Simulation summary

α-oxygen (O) | r²SCAN+D3(BJ) | average volume per atom: 17.8 Å³/atom
TaPt6Pb [Amm2], -1% biaxial strain in the (100) plane | DFT (r2SCAN) | average volume per atom: 16.4 Å³/atom
NaHoO2 [C2/m, #12], P2/m ordering, 50% unlike pairs | DFT-PBEsol | average volume per atom: 13.6 Å³/atom
Hf2RhAu3 [P4mm] | MS2 | average volume per atom: 17.3 Å³/atom
LaTaO4 [I4_1/amd, #141] | hybrid DFT (HSE06) | average volume per atom: 16.5 Å³/atom [measured: LaTaO4 (Cmc21): volume = 13.63 Å³/atom (diffraction)]
Ru2NiAl4 [R-3m] | vdW-DF3-opt1 | average volume per atom: 14.3 Å³/atom
TiW2Al6 [C222, #21], at 6 gigapascals | CHGNet 0.3.0 (machine-learned potential) | average volume per atom: 14.9 Å³/atom
Na4CdAs2 [R-3m], -1.2% biaxial strain in the (0001) plane | optB88-vdW | average volume per atom: 27.7 Å³/atom